At the hybrid DFT (HSE06) level, an ultrathin sheet of r-boron nitride (2 layers) shows a calculated smallest direct gap of 5.920 eV. In the lab, BN (hexagonal (layered), P63/mmc) shows a smallest direct gap of 6.42 eV (film, 300 K, photocurrent excitation spectroscopy).
At the DFT (r2SCAN) level, the (110) surface of NaNO2 [Imm2] (14.8 Å film) shows a mean distance to the nearest neighbour of 1.550 Å, a distance between the film's outermost nuclei of 12.76 Å and a shortest distance between two atoms of 1.257 Å.
At the r2SCAN+D3(BJ) level, CdSnSi2O6 [C2/c, No. 15] (remark: doubtful: it includes the strain energy of another functional's geometry) shows a formation energy of -2.36 eV per atom.
According to DFT (PBE), WMoGeSi3 [Amm2] has a lattice constant a of 4.603 Å, a lattice constant b of 4.600 Å, a lattice constant c of 7.968 Å, a density of 8.597 g/cm³, a mean distance to the nearest neighbour of 2.622 Å and a shortest distance between two atoms of 2.596 Å.
According to DFT (LDA), NbMoS4 [Cm, No. 8] (remark: doubtful: it includes the strain energy of another functional's geometry) has a formation energy of -1.14 eV per atom.
At the DFT (r2SCAN) level, SrCaTi2O6 [I-42m, No. 121] shows a calculated band gap of 2.59 eV.
At the revTPSS level, a gold-for-mercury substitution (Au_Hg) in defect chalcopyrite mercury indium selenide (1 in 5) (remark: doubtful: it includes the strain energy of another functional's geometry) shows a substitution energy of 1.51 eV.
At the PBE+D3 level, InGaSeTe [P3m1, No. 156] (remark: doubtful: the gap is so narrow that the bands may be inverted) shows an electron effective mass of 0.06 electron masses.
At the DFT (r2SCAN) level, an aluminum-for-silicon substitution (Al_Si) (site 2 of 2) in 4H-carborundum (1 in 16) shows a substitution energy of 1.69 eV.
According to SevenNet-0+D3(BJ) (machine-learned potential), Bi2Sb4Se2Te7 [Cm, No. 8] (remark: without LO-TO splitting) has a highest zone-center phonon of 167 cm⁻¹.
According to DFT (PBEsol), a manganese-for-nickel substitution (Mn_Ni) in Ni2TlS2 [I4/mmm, No. 139] (1 in 10) has a density of states within about 0.4 eV of the Fermi level of 0.876 states/eV per atom, a spin polarisation near the Fermi level of 6.05 %, a net spin moment of the cell of 1.579 μB and a largest spin moment on one atom of 1.835 μB.
According to DFT (r2SCAN), BiSbSeTe2 [P2/m] (remark: doubtful: it includes the strain energy of another functional's geometry) has a formation energy of -0.26 eV per atom.
According to DFT (LDA), the neutral germanium vacancy (V_Ge) in Ni2ZnGe [Fm-3m, No. 225] (32-atom cell, from the pure elements) (remark: doubtful: it includes the strain energy of another functional's geometry) has a formation energy of 2.30 eV.
At the DFT (r2SCAN) level, the (100) facet of CrNbO4 (chromium orthoniobate) [I-4m2, No. 119] (5.8 Å film) shows a magnetic moment of 0.49 μB per atom.
According to PBEsol+U, a lead-for-lithium substitution (Pb_Li) in LiMnF3 [R-3, No. 148] (1 in 8) has a net spin moment of the cell of 1 μB and a largest spin moment on one atom of 4.657 μB.
At the DFT (LDA) level, a phosphorus-for-oxygen substitution (P_O) in romarchite (stannous oxide) (1 in 16) shows a density of states within about 0.4 eV of the Fermi level of 0.117 states/eV per atom.
According to SevenNet-0 (machine-learned potential), BiTiO3 [R-3c] (remark: doubtful: it relaxed to a cell whose proportions differ from the given one's by over 8%) has a formation energy of -2.05 eV per atom.
According to DFT (PBEsol), the (11-20) surface of AgInSn [P3m1] (8.4 Å film) has a mean distance to the nearest neighbour of 2.832 Å, a distance between the film's outermost nuclei of 7.116 Å and a shortest distance between two atoms of 2.755 Å.
According to PBE+D3(BJ), NbWSe4 [P-6m2, No. 187] has a density of states within about 0.4 eV of the Fermi level of 0.402 states/eV per atom.
At the DFT (PBEsol) level, Cd2TiSnO6 [R3] shows a volume of 12.4 Å³ per atom.
According to PET-OMat-S (machine-learned potential), SnPb3SSe2Te [Pmmm] has a shear modulus (Hill average) of 21.97 GPa, a Young's modulus (Hill average) of 56.83 GPa, a highest zone-centre vibration of the computed cell of 170.1 cm⁻¹, a Poisson's ratio (Hill average) of 0.294, a longitudinal speed of sound in a polycrystal of 3.207 km/s and a transverse speed of sound in a polycrystal of 1.733 km/s.
According to DFT (PBEsol), the neutral titanium vacancy (V_Ti) (site 1 of 4) in Hf3ZrTi4Si8 [Pm, No. 6] (32-atom cell, from the pure elements) has a formation energy of 3.52 eV.
According to DFT (PBE), the (11-20) surface of CoAg [R-3m] (5.4 Å film) has a surface energy of 1.12 J/m².
At the DFT (PBE) level, an ultrathin sheet of TaRhTe2S2 shows a formation energy of -0.65 eV per atom.